PBE+D3(BJ) predicts that a sheet of WTe2 in Pmn21 (2 layers) has a cleavage energy of 0.6 J/m2. DFT (PBEsol) predicts that a (110)-oriented tetragonal MoGeSi surface in I4mm (9.2 Å film) has a mean distance to the nearest neighbour of 2.554 Å, a distance between the film's outermost nuclei of 7.085 Å and a shortest distance between two atoms of 2.502 Å. WC predicts that a (100)-oriented film of indium monobismuthide (about 12 Å thick, with As for the outermost Bi) has a work function of 4.1 eV. PBE+D3(BJ) gives LaYI6 in R3 a formation energy of -1.8 eV/atom. DFT (r2SCAN) gives a (11-20)-oriented rhombohedral CoAuIn4 surface in R-3m (9.1 Å film) a density of states within about 0.2 eV of the Fermi level of 0.627 states/eV per atom. DFT (PBEsol) gives S substituting for Br in a sheet of ZrNBr (12.5% S) a height between the outermost atoms of 6.551 Å, a mean distance from the doped site to its 6 nearest neighbours of 2.837 Å and a change in area per atom of -0.379 %. DFT (PBE) predicts that a Ti atom occupying a vanadium lattice site (Ti(V)) in orthorhombic VMoB4 in Pmmm (1 in 4) (remark: doubtful: it includes the strain energy of another functional's geometry) has a substitution energy of -1.2 eV. DFT (PBEsol) gives an As atom occupying an O lattice site (As(O)) (next to 3 Si) in orthorhombic ordered Sn0.25Si0.75O2 in Cmmm (1 in 32) a net spin moment of the cell of 1 μB and a largest spin moment on one atom of 0.430 μB. DFT (PBE) predicts that Hf substituting for Y in YAuCu4 in F-43m (1 in 4) has a density of states within about 0.4 eV of the Fermi level of 0.469 states/eV per atom. DFT (PBEsol) gives a neutral missing Ga atom (v(Ga)) in gallium(III) phosphide (32-atom cell, Ga-rich) a formation energy of 4.4 eV. DFT (PBEsol) gives a S atom occupying a P lattice site (S(P)) in rhombohedral K4PCl in R-3m (1 in 4) a density of states within about 0.4 eV of the Fermi level of 0.123 states/eV per atom. DFT (PBE) gives the (001) surface of Ru in Fm-3m (7.5 Å film) a surface energy of 3.0 J/m2. DFT (PBEsol) predicts that a (110)-oriented cubic MoCoSi surface in F-43m (9.7 Å film) has a largest spin moment on one atom of 0.001 μB. DFT (PBE) predicts that a (110)-oriented monoclinic NiCu surface in C2/m (9.6 Å film) has a mean distance to the nearest neighbour of 2.435 Å, a distance between the film's outermost nuclei of 8.676 Å and a shortest distance between two atoms of 2.367 Å. PET-OMat-S (machine-learned potential) gives orthorhombic MnZnF2Cl2 in Cmmm a bulk modulus of 66 GPa. DFT (PBEsol) predicts that a two-dimensional (2D) nanosheet of HfZr2Se6 has a lattice constant a of 6.460 Å and a height between the outermost atoms of 3.152 Å. DFT (LDA) predicts that a (11-20)-oriented trigonal ordered Cd0.5Hg0.5Se0.5Te0.5 surface in P3m1 (6.6 Å film) has a mean distance to the nearest neighbour of 2.620 Å, a distance between the film's outermost nuclei of 4.923 Å and a shortest distance between two atoms of 2.551 Å. SCAN predicts that the (11-20) face of greenockite (cadmium(II) sulfide) (10.5 Å film) has a computed band gap of 2.1 eV. Measurements on bulk CdS (greenockite, P63mc) find a band gap of 2.4 eV. DFT (PBE) gives a (010)-oriented film of WRe (about 9 Å thick ({110} on the underlying cubic axes), with Ru for the outermost Re) a mean distance to the nearest neighbour of 2.668 Å, a height between the outermost atoms of 6.610 Å and a distance from a replaced site to the nearest atom of the rest of the film of 2.666 Å. LAK predicts that Heusler LiPd2Ga in Fm-3m (remark: doubtful) has a density of states within about 0.4 eV of the Fermi level of 0.345 states/eV per atom. DFT (PBEsol) gives a B atom occupying a Si lattice site (B(Si)) (site 2 of 2) in alpha-trisilicon tetranitride (1 in 12) a computed widest gap near the Fermi level of 4.474 eV and a computed gap between filled and empty levels of 0.000 eV. Experiment gives undoped Si3N4 (P31c) an optical gap of 5.6 eV (powder, diffuse reflectance edge). DFT (PBEsol) predicts that monoclinic Co3Ni3Sn4Te2S2 in Cm has a density of 8.162 g/cm³, a mean distance to the nearest neighbour of 2.345 Å, a lattice constant a of 9.767 Å, a lattice constant b of 5.378 Å, a lattice constant c of 9.370 Å and a β of the conventional cell of 108.5 °. DFT (PBEsol) predicts that SnPbGe2Se4 in P4/mmm has a bulk modulus of 59 GPa. DFT (PBEsol) gives Ca2ScVO6 in I4/m a formation energy of -3.1 eV/atom. DFT (LDA) gives orthorhombic Ga5P2Bi3 in Imm2 a density of states within about 0.4 eV of the Fermi level of 0.108 states/eV per atom. DFT (PBEsol) gives rhombohedral ordered InP0.6As0.4 in R3m (remark: doubtful: the gap is so narrow that the bands may be inverted) a hole mass (harmonic mean over directions) of 0.053 m_e. DFT (r2SCAN) gives a neutral As vacancy (site 2 of 6) in GaAlAs2 in Cm (36-atom cell) (remark: doubtful) a net spin moment of the cell of 0.143 μB and a largest spin moment on one atom of 0.011 μB. DFT (PBEsol) predicts that a neutral missing Zn atom (v(Zn)) in rhombohedral La2NiZnO6 in R-3 (40-atom cell) has a mean outward shift of the defect site's first shell of neighbours of -0.001 Å and a largest shift of a host atom of 0.153 Å. MACE-MPA-0 (machine-learned potential) predicts that a neutral missing C atom (v(C)) (site 3 of 3) in monoclinic ordered Na0.5Li0.5C in C2 (24-atom cell, from the pure elements) has a formation energy of 3.1 eV. r2SCAN+rVV10 gives the (010) surface of Ni5CuAl6 in Cmmm (12.2 Å film) a work function of 4.8 eV. r2SCAN+SOC predicts that tetragonal LaBiPb2 in P4/mmm has a computed band gap of 0.0 eV. DFT (PBEsol) gives a (110)-oriented tetragonal TiCoCuAl surface in P4mm (4.0 Å film) a work function of 4.3 eV.